Simulation summary

Y2NS [R-3m]; r2SCAN; calculated energy band gap 0.00 eV
Y3Sc2Ga3O12 [Ia-3d]; r2SCAN; calculated energy band gap 4.38 eV
Ba5Bi2O2 [#46]; G0W0 with spin-orbit coupling; calculated energy band gap 1.31 eV
Sc5Cu2In4 [Pbam]; r2SCAN; calculated energy band gap 0.00 eV
LiBeP [#129]; TASK; calculated energy band gap 2.05 eV
BaMg3GeN4 [#8]; r2SCANh; calculated energy band gap 2.75 eV
TlMnCl3 (thallium manganese chloride) [#62]; r2SCAN; calculated energy band gap 3.71 eV
Bi2(SeO3)3 (bismuth selenite) [#14]; r2SCAN; calculated energy band gap 3.98 eV
Co3Pt7 [#12]; r2SCAN; calculated energy band gap 0.00 eV
CuHg2AlTe4 [#121]; r2SCAN+rVV10; calculated energy band gap 0.48 eV
RbEr2CuS4 [Cmcm]; r2SCAN (remark: 4f levels left out); calculated energy band gap 1.26 eV
Cu2MgSiTe4 [#121]; an optimally tuned hybrid with spin-orbit coupling; calculated energy band gap 1.75 eV
β-SnS [Cmcm]; HSE06 with spin-orbit coupling; calculated energy band gap 0.55 eV [observed: SnS (orthorhombic, Pnma): band gap 1.08 eV]
Sc2InAl [#123]; r2SCAN; calculated energy band gap 0.00 eV
MgGe(BO3)2 [#148]; HSE06; calculated energy band gap 6.66 eV
Mg2Si2AsP3 [C2]; r2SCANh; calculated energy band gap 2.03 eV
LaTaON2 (lanthanum tantalum oxynitride) [#69]; HSE06; calculated energy band gap 1.63 eV [observed: LaTaON2 (phase not stated): optical gap 2.0 eV (powder, diffuse reflectance onset)]
ZrCl2 [P63/mmc]; HSE06+D3; calculated energy band gap 1.32 eV
BaSc2F8 [#12]; DD-RSH-CAM with spin-orbit coupling; calculated energy band gap 11.80 eV
LaVN3 [#14]; r2SCAN; calculated energy band gap 0.86 eV
Zn3Ti2O7 [#36]; HSE06; calculated energy band gap 4.34 eV
Ca2Zr3O8 [C2/m]; DD-RSH-CAM with spin-orbit coupling; calculated energy band gap 7.02 eV
Bi2MgTe4 [#166]; HSE06; calculated energy band gap 1.36 eV
chalcopyrite ZnSnP2 [I-42d]; an optimally tuned hybrid with spin-orbit coupling; calculated energy band gap 1.62 eV [observed: band gap 1.66 eV (298 K, direct)]
BaCaF4 [#36]; r2SCAN+rVV10; calculated energy band gap 7.04 eV
matlockite (lead chlorofluoride) [#129]; HSE06; calculated energy band gap 4.54 eV [observed: band gap 5.2 eV (single crystal, reflection spectroscopy)]
K2PdAs2 [#63]; HSE06; calculated energy band gap 1.56 eV
Li2MgGeO4 [Pc]; r2SCAN; calculated energy band gap 4.81 eV [observed: Li2MgGeO4 (orthorhombic Pmn2_1, Pmn21): band gap 5.47 eV (powder, 300 K, diffuse reflectance spectroscopy)]
In2TiF6 [P-3m1]; HSE06+D3; calculated energy band gap 1.20 eV
Mg3ZnSe4 [#215]; DD-r2SCANH with spin-orbit coupling; calculated energy band gap 3.92 eV
CuBe2GaTe4 [I-4]; r2SCANh; calculated energy band gap 1.63 eV
wurtz-stannite Cu2MgSiSe4; HSE06; calculated energy band gap 2.10 eV